Calculated properties

| Formula | Symmetry | System | Method | Remark | Result | observed |
|---|---|---|---|---|---|---|
| NiCo8Mo | P3m1, trigonal | - | EAM (force field) | - | softest optical mode frequency at q = 0 (negative if unstable) 33.95 cm^-1 | - |
| CdZnO2 | P3m1 | at 10 GPa | AM05 | - | V/N 13.0 Å^3/atom | - |
| Sr8Sb4OH2 | I4/mmm, tetragonal | - | PBEsol | - | ΔE_f -1.25 eV/atom | - |
| MoHfN2 | P-3m1, trigonal | - | PBEsol+SOC | - | ⟨v_F⟩ 3.769 10⁵ m/s | - |
| ordered Ga0.8Al0.2N | I-4, tetragonal | - | PBEsol | - | m_h* (harmonic average over directions) 0.429 m0 | - |
| hafnon (HfSiO4) | - | - | optB88-vdW | - | V/N 10.8 Å^3/atom | volume 10.73 Å³/atom (diffraction) |
| GaInSc2O6 | R3, rhombohedral | - | rSCAN | - | conduction-band effective mass 0.41 m0 | - |
| AgS | C2/c, monoclinic | - | PBEsol | - | V/N 19.0 Å^3/atom | - |
| AuLa | Cmcm, orthorhombic | - | PBEsol | - | V/N 26.6 Å^3/atom | - |
| zincblende GaN | - | biaxially strained by +2.4% in the (001) plane | PBE+D3(BJ)-ATM | - | softest optical mode frequency at q = 0 (negative if unstable) 504.1 cm^-1; average ε_∞ 6.194 | unstrained GaN (zinc blende, F-43m): electronic permittivity 5.35 (single crystal, 300 K) |
| CrPS4 | C2/m, monoclinic | biaxially strained by -0.75% in the (001) plane | rev-vdW-DF2 | - | V/N 19.7 Å^3/atom | unstrained CrPS4 (C2): volume 20.16 Å³/atom (diffraction) |
| Zn2Cd2S3Se | P3m1, trigonal | biaxially strained by +0.5% in the (0001) plane | PBEsol | - | V/N 22.8 Å^3/atom | - |
| SnK2Cl6 | Fm-3m, cubic | +2.4% [110] uniaxial strain, lateral dimensions fixed | GW (G₀W₀@PBE) | - | computed minimum direct band gap 4.737 eV | - |
| AlPd3Pb2 | R-3m, rhombohedral | - | PET-MAD-S 1.6 (machine-learned potential) | - | B_0 105 GPa | - |
| Al8AsPSb6 | Amm2, orthorhombic | [001]–[100] shear strain: +5.4% | PBEsol | - | conduction-band effective mass 0.17 m0 | - |
| Nb3Si | Pm-3m | - | SevenNet-l3i5 (machine-learned potential) | without LO-TO splitting | ω_max(Γ) 234 cm^-1 | - |
| bcc Mo | - | - | r²SCAN | - | V/N 15.6 Å^3/atom | volume 15.58 Å³/atom (diffraction) |
| Cu | Fm-3m, cubic | under an applied pressure of 4 GPa | r2SCAN+D3(BJ) | - | density of electronic states g(E) within roughly 0.2 eV on either side of the Fermi level 0.277 states/eV per atom; ⟨v_F⟩ 11.64 10⁵ m/s | - |
| RuCr2AuO4 | C2/m, monoclinic | - | AM05 | not the ground state | magnetic moment 0.77 μB per atom | - |
| InAu2 | Amm2, orthorhombic | biaxially strained by -1.5% in the (001) plane | PBE | - | V/N 20.1 Å^3/atom | - |
| Mo3Nb3C4 | P4mm, tetragonal | under an applied pressure of 2.5 GPa | LAK | - | density of electronic states g(E) within roughly 0.2 eV on either side of the Fermi level 0.445 states/eV per atom | - |
| CdRbF3 | Pm-3m, cubic | in the CsCdF3 lattice | HSE06@PBE | - | computed minimum direct band gap 6.352 eV | - |
| Cr4NdLa3O12 | Pm, monoclinic | - | PBE+U | 4f levels left out | computed lowest unoccupied minus highest occupied band energy on the Brillouin-zone sampling grid (can exceed the band gap, 0 if smaller than 0.1 eV) 3.06 eV | - |
| zinc-blende CdS | F-43m | +2% uniaxial strain along [111] | PBE+D3(BJ) | - | softest optical mode frequency at q = 0 (negative if unstable) 229.5 cm^-1 | - |
| cinnabar (HgS) | - | biaxially strained by -2.25% in the (10-10) plane | PET-MAD-S 1.6+D3(BJ) (machine-learned potential) | - | energy relative to the unstrained structure 3.792 meV/atom; average in-plane stress (σ_xx + σ_yy)/2 (tensile > 0) -1.249 GPa | - |
| VZrHf2O8 | Cmmm, orthorhombic | - | vdW-DF | - | computed band-gap energy 0.00 eV | - |
| Mg3CTe | Pm-3m, cubic | biaxially strained by +2.4% in the (001) plane | HSE06@PBE | - | computed band-gap energy 1.28 eV | - |
| SnPbO2 | R3m, rhombohedral | - | HSE06@PBE | - | computed band-gap energy 1.72 eV | - |
| Hf2SrBaO6 | P4/mmm, tetragonal | biaxially strained by -2% in the (001) plane | PBE | - | unit-cell edge length a 4.082 angstrom; cell length c 8.415 angstrom; mass density 8.027 g cm⁻³; mean nearest-neighbour (NN) spacing 2.223 angstrom; shortest center-to-vertex distance in the Ba coordination polyhedron 2.887 angstrom; distance from barium to the furthest atom in its first coordination sphere 2.970 angstrom | - |
| Cr3Si-type PtMo3 | - | biaxially strained by +1% in the (111) plane | PET-MAD-S 1.6 (machine-learned potential) | - | energy relative to the unstrained structure 2.184 meV/atom; average in-plane stress (σ_xx + σ_yy)/2 (tensile > 0) 2.322 GPa | - |
| B2 ZrCu | - | +1.6% [110] uniaxial strain, lateral dimensions fixed | PBEsol | doubtful | stress along the uniaxial loading direction (positive for tension) 2.849 GPa | - |
| Bi2Se3 | Pnma, orthorhombic | -2.4% (010) biaxial strain, out-of-plane dimension fixed | MACE-MPA-0+D3(BJ) (machine-learned potential) | - | energy relative to the unstrained structure 9.225 meV/atom; average in-plane stress (σ_xx + σ_yy)/2 (tensile > 0) -2.349 GPa | - |